First-principles data

ordered Ga₀.₅Al₀.₅N in No. 26, -1% [010] uniaxial strain | HSE06 | calculated Eg^dir 4.429 eV
NaGaSi2O6 in C2/c | HSE06@PBE | calculated Eg^dir 6.017 eV
W₂MoO₉ in No. 65, under biaxial strain of +3.6% in the (001) plane | MS2 | calculated Eg^dir 0.821 eV
ordered Ba₁.₅Sr₀.₅ZrPbO₆ in No. 107 | HSE06 | calculated Eg^dir 1.704 eV
Cs₂PbGeI₆ in No. 225, under biaxial strain of +3% in the (001) plane | PBE | calculated Eg^dir 0.880 eV
willemite-II trisilicon tetranitride | PBE | calculated Eg^dir 4.289 eV [measured: Si3N4 (c (cubic), Fd-3m): band gap 4.8 eV]
ordered Si₀.₅Ge₀.₅ in No. 156, +1.5% [11̄00]/[0001] shear strain | rSCAN | calculated Eg^dir 0.813 eV
aluminium nitride (AlN), +2% [0001] uniaxial strain | PBE0 | calculated Eg^dir 6.248 eV [measured: unstrained AlN (hexagonal, P63mc): band gap 6.0 eV]
ordered CdSe₀.₂₅Te₀.₇₅ in No. 160 | LAK | calculated Eg^dir 0.897 eV
lead(II) zirconate (PbZrO₃) in No. 99 | PBE | calculated Eg^dir 2.589 eV
trigonal elemental selenium, pressure: 1 GPa | HSE06@PBE | calculated Eg^dir 0.912 eV [measured: Se (P3221) at ambient pressure: smallest direct gap 1.95 eV (at an unstated temperature)]
zirconium(IV) silicate (ZrSiO₄) in No. 65 | HSE06 | calculated Eg^dir 3.026 eV
Sr₂CaO₃ in No. 164, under biaxial strain of -1.2% in the (0001) plane | GW (G0W0 from PBE) | calculated Eg^dir 5.419 eV
Cd₃Zn₃S₅Se in No. 156 | PBEsol | calculated Eg^dir 1.150 eV
Mg₆SiSnGe in No. 44 | HSEsol (remark: doubtful: the step to a band edge, which was taken from another method's bands, may not hold here) | calculated Eg^dir 0.598 eV
Mg2PbZn3Te6 in P3m1 | HSE06@PBE | calculated Eg^dir 2.034 eV
InAlO₃ in No. 155, +0.75% [0001] uniaxial strain | PBEsol | calculated Eg^dir 2.776 eV
ordered AlP₀.₆As₀.₄ in No. 119 | HSE06 | calculated Eg^dir 2.320 eV
Ba4PbHf5O15 in P4/mmm | mBJ | calculated Eg^dir 4.641 eV
bismuth oxysulphide (Bi₂O₂S) in No. 139 | RPBE | calculated Eg^dir 1.663 eV
BaMgC₂O₆ in No. 166, under biaxial strain of +0.75% in the (101̄0) plane | HSE06@PBE | calculated Eg^dir 6.245 eV
Cs₂YAsSe in No. 187, under biaxial strain of -1% in the (0001) plane | PBE | calculated Eg^dir 0.197 eV
SnSi₂O₆ in No. 5 | HSE06@PBE | calculated Eg^dir 5.256 eV
KScO₂ in No. 166, under biaxial strain of -0.8% in the (0001) plane | PBE | calculated Eg^dir 4.138 eV
Li₂AgF₃ in No. 164 | SCAN | calculated Eg^dir 2.780 eV
InGa3Al2N6 in Cm, +2% biaxial strain in the (001) plane, other dimensions held | HSE06@PBE | calculated Eg^dir 2.669 eV
rutile hafnium(IV) oxide | GW (G0W0 from PBEsol) | calculated Eg^dir 5.573 eV [measured: HfO2 (phase not stated): smallest direct gap 5.9 eV]
ordered W₀.₅Mo₀.₅Se₂ in No. 164, +3% biaxial strain parallel to (0001), zero out-of-plane strain | optB88-vdW | calculated Eg^dir 0.988 eV [measured: unstrained W0.5Mo0.5Se2 (alloy, P63/mmc): smallest direct gap 1.6 eV (80 K, reflectance)]
ZrSnO₄ in No. 164, +1.5% biaxial strain parallel to (0001), zero out-of-plane strain | GW (G0W0 from PBE) | calculated Eg^dir 3.367 eV
Y2O3 in Pbcn, on the lattice of In2O3 | RPBE | calculated Eg^dir 4.640 eV [measured: unstrained Y2O3 (bixbyite, Ia-3): band gap 5.5 eV]
Al₂InN₃ in No. 71, lattice fixed to that of Sc₂InN₃ | RPBE | calculated Eg^dir 1.018 eV
ordered Sn₀.₅Ge₀.₅Se₀.₅Te₀.₅ in No. 6, -0.8% [010] uniaxial strain | HSE06@PBE | calculated Eg^dir 1.003 eV